How well do first-principles methods describe C2H8Li2N8O8 (C2/c)?

Volume: lab: 9.12 Å³/atom (153 K, diffraction) | calculated: r2SCAN+rVV10 8.75 Å³/atom